Simulation summary

With PBEsol, we obtain for chalcopyrite NaPN2 (I-42d) (-2.4% biaxial strain in the (001) plane) a low-frequency dielectric constant of 9.

With PBEsol, we obtain for GaP (R-3m) a directional harmonic mean hole mass ⟨1/mh*⟩⁻¹ of 0.218 m0. In the lab, GaP (phase not stated) shows a hole mass of 0.6 m_e (4 K).

With PBE, we obtain for SnTiN2 (R-3m, No. 166) an average volume per atom of 12 Å^3/atom.

With PET-MAD-S 1.6 (machine-learned potential), we obtain for CuAlNBr (I2_12_12_1, No. 24) (biaxially strained by +0.8% in the (001) plane) an elastic strain energy of 1.318 meV per atom and a mean in-plane stress (negative in compression) of 1.585 GPa.

Calculations on cubic strontium zirconate (P = 5 GPa, initial structure Pm-3m) with r2SCANh yield a calculated band gap of 4.8 eV.

Calculations on CuIn2Al3O8 (Cm, No. 8) (+1.6% equibiaxial strain in (001), other strain components zero) with PBE yield a mean nearest-neighbour distance of 1.921 Å, a shortest bond length from In to its first coordination sphere of 2.152 Å and a longest In–neighbour distance in the first coordination sphere of 2.357 Å.

With MACE-MPA-0 (machine-learned potential), we obtain for In3Al3As3Bi2Sb (Cm) an average volume per atom of 30 Å^3/atom.

Calculations on Cr3TiSi4 (R3, No. 146) with PBE yield an average DOS within approximately ±0.2 eV of the Fermi level of 0.710 states/eV per atom.

Calculations on a freestanding sheet of indium monosulfide (InS) with r²SCAN (remark: without LO-TO splitting) yield an ω_max(Γ) of 293 cm⁻¹.

Calculations on layered hexagonal AlN (P63/mmc) (started as P63/mmc) with GW (G0W0@PBE) yield a calculated minimum direct band gap of 4.929 eV. As measured, AlN (F-43m) has a smallest direct gap of 5.93 eV (film, spectroscopic ellipsometry).

With PBEsol, we obtain for Fe2PtNi (Cmmm) (+3% biaxial strain in the (010) plane, other dimensions held) an average DOS within approximately ±0.2 eV of the Fermi level of 0.690 states/eV per atom, a Fermi-surface average of vF of 3.985 10⁵ m/s, a DOS spin polarization near EF of -51.21 %, a maximum site-projected spin moment of 2.778 μB and a mean in-plane stress (negative in compression) of 12.51 GPa.

With MACE-MPA-0 (machine-learned potential), we obtain for Sn2ZrHfO6 (R3m) (remark: without LO-TO splitting) an ω_max(Γ) of 735 cm⁻¹.